First-principles data

1. Cu$_{2}$Cr$_{3}$SbSe$_{8}$ [R$\bar{3}$m], spins 120° order: AM05 net moment 0.00 μB per atom
2. Co-Ni compound Co$_{3}$Ni [P6$_{3}$/mmc]: AM05 net moment 1.41 μB per atom
3. C$_{14}$H$_{24}$CoN$_{2}$O$_{15}$As$_{4}$ [C2/c]: rVV10 net moment 0.05 μB per atom
4. titanium molybdenum vanadium oxide (TiMoVO$_{6}$) [P$\bar{3}$1c]: hybrid DFT (HSE06) net moment 0.33 μB per atom
5. samarium cobalt germanide (SmCoGe) [P4/nmm]: DFT-PBEsol net moment 2.03 μB per atom
6. Ti-Mn-Fe-Pt compound TiMnFePt [F$\bar{4}$3m]: DFT-PBEsol net moment 1.23 μB per atom
7. Ti-Mn-Pt compound TiMn$_{2}$Pt [P4/mmm], spins 90° spiral: vdW-DF-cx net moment 0.00 μB per atom
8. plutonium germanide (PuGe$_{3}$) [P4/mmm]: HISS net moment 0.00 μB per atom
9. ordered Hf$_{0.5}$Zr$_{0.5}$VN$_{2}$ [P3m1]: r2SCAN+D3(BJ) net moment 0.20 μB per atom
10. PdCo2Pt5Ni2 [P2/m]: DFT (r2SCAN) net moment 0.80 μB per atom
11. C12H36Cl12O6S6Tc3 [P-1], at 3 GPa: r2SCAN+rVV10+SOC net moment 0.12 μB per atom
12. Heusler MnNi2Sb [Fm-3m]: LDA (VWN) net moment 0.96 μB per atom [experiment: saturation moment per atom = 0.8175 μB (low-temperature magnetization)]
13. iron aluminum silicide (Fe$_{5}$Al$_{4}$Si) [P4/mmm]: DFT-PBEsol net moment 0.24 μB per atom
14. Cr-Cu-Rh-Pd compound CrCu$_{4}$Rh$_{2}$Pd [P$\bar{4}$m2]: r2SCAN-L net moment 0.26 μB per atom
15. B1 CrC, -3% biaxial strain in the (001) plane, other dimensions held: DFT (LDA) net moment 0.00 μB per atom
16. MnFeCo3PtNi2 [P2/m], +2.4% biaxial strain in the (001) plane: hybrid DFT (HSE06) net moment 1.85 μB per atom
17. ordered MoTaS$_{2.5}$Te$_{1.5}$ [P3m1]: rSCAN (remark: doubtful) net moment 0.11 μB per atom
18. Pt-Ni compound Pt$_{3}$Ni$_{4}$ [R3]: DFT-PBEsol net moment 0.53 μB per atom
19. Fe-Co-Cd compound FeCo$_{5}$Cd$_{2}$ [I4/mmm]: DFT (LDA) net moment 1.16 μB per atom
20. Nb-Fe-Ir compound NbFe$_{6}$Ir [P4/mmm]: r2SCAN+SOC net moment 1.86 μB per atom
21. iridium cobalt palladium silicide (Ir$_{2}$CoPdSi$_{2}$) [P3m1], -3% biaxial strain in the (0001) plane, other dimensions held: hybrid DFT (HSE06) net moment 0.32 μB per atom
22. Sr$_{3}$NiAs$_{2}$O$_{9}$ [P$\bar{3}$m1]: optB88-vdW net moment 0.14 μB per atom
23. RbTiBr3 [P63/mmc], -0.8% biaxial strain in the (11-20) plane: hybrid DFT (HSE06) (remark: doubtful: the k-mesh, or the interpolation on it, may be too coarse) net moment 0.20 μB per atom
24. cobalt gallium oxide (CoGa$_{2}$O$_{6}$) [Pnnm]: DFT-PBEsol net moment 0.33 μB per atom